Calculated properties

CaZnOSe (space group P63mc) was studied in GGA-PBEsol, where its lowest zone-center optical phonon frequency (negative if imaginary) equals 54.07 cm⁻¹, its average high-frequency dielectric constant equals 5.529, its n_∞ (orientational average) equals 2.351 and its extraordinary minus ordinary refractive index equals -0.237.
Within r2SCAN+D3(BJ), the aluminum telluride Al2Te5 (space group Cmc2_1, #36) (+1% isotropic strain within the (001) plane) is found to have a lowest zone-center optical phonon frequency (negative if imaginary) of 17.42 cm⁻¹.
Within r²SCAN, AgCd2AlTe4 (space group I-42m) (at 3 GPa) is found to have a lowest zone-center optical phonon frequency (negative if imaginary) of 24.29 cm⁻¹, an average high-frequency dielectric constant of 7.512 and a n_∞ (orientational average) of 2.741.
the potassium magnesium antimonide KMg4Sb3 (space group R-3m, #166) (+1% isotropic strain within the (0001) plane) was studied in MACE-MPA-0+D3(BJ) (machine-learned potential), where its lowest zone-center optical phonon frequency (negative if imaginary) equals 51.95 cm⁻¹.
Mg2GeO4 (space group Fddd) was studied in GGA-PBEsol, where its lowest zone-center optical phonon frequency (negative if imaginary) equals 35.72 cm⁻¹, its average high-frequency dielectric constant equals 3.308 and its n_∞ (orientational average) equals 1.819. In the lab, Mg2GeO4 (Fd-3m) shows a refractive index of 1.769 (powder, at 589 nm, grain immersion in white light).
Within HSE, K4H2ClBr (space group P2/m, #10) (under 6 GPa) is found to have a lowest zone-center optical phonon frequency (negative if imaginary) of 51.06 cm⁻¹.
the zirconium titanium nickel germanide ZrTiNi2Ge4 (space group P4mm, #99) (under 5 GPa) was studied in r²SCAN, where its lowest zone-center optical phonon frequency (negative if imaginary) equals 102.7 cm⁻¹.
intermetallic AgPt2Cu (space group Pmmm, #47) was studied in GGA-PBEsol, where its lowest zone-center optical phonon frequency (negative if imaginary) equals 67.20 cm⁻¹.
the calcium magnesium selenide CaMgSe2 (space group R-3m, #166) was studied in r²SCAN, where its lowest zone-center optical phonon frequency (negative if imaginary) equals 116.5 cm⁻¹, its isotropic average of the lattice thermal conductivity tensor at 300 K equals 5.746 W/(m K), its phonon thermal conductivity κ_ph in the plane normal to c at 300 K equals 5.365 W/(m K), its κ_L along the c axis at 300 K equals 6.507 W/(m K) and its directionally averaged lattice thermal conductivity at 300 K without isotope scattering equals 6.016 W/(m K).
Within PET-MAD-S 1.6 (machine-learned potential), In5Al2As4P3 (space group R3m) (+4.5% shear strain between [1-100] and [0001]) is found to have a lowest zone-center optical phonon frequency (negative if imaginary) of 28.04 cm⁻¹.
Cd2Zn4S2TeSe3 (space group C2, #5) was studied in SevenNet-l3i5+D3(BJ) (machine-learned potential), where its lowest zone-center optical phonon frequency (negative if imaginary) equals 42.97 cm⁻¹.
Within GGA-PBEsol, Cs2RbTlPd2S4 (space group Cm, #8) (+3.38% shear, axes [001] and [010]) is found to have a lowest zone-center optical phonon frequency (negative if imaginary) of 32.91 cm⁻¹.
RaMgPH (space group P3m1, #156) (+1% biaxial (0001) strain at constant perpendicular cell length) was studied in HSEsol, where its lowest zone-center optical phonon frequency (negative if imaginary) equals 122.0 cm⁻¹.
Within PET-OMat-S (machine-learned potential), ordered Sn0.4Si0.1Ge0.5 (space group Cm, #8) is found to have a lowest zone-center optical phonon frequency (negative if imaginary) of 47.72 cm⁻¹.
Within r²SCAN, Ga2S2Te (space group Cc, #9) is found to have a lowest zone-center optical phonon frequency (negative if imaginary) of 55.64 cm⁻¹.
Within r²SCAN, GaAlAsSb (space group P3m1, #156) (under 6 GPa) (remark: doubtful: the pseudopotential, basis or grid may have caused an error) is found to have a lowest zone-center optical phonon frequency (negative if imaginary) of 49.28 cm⁻¹.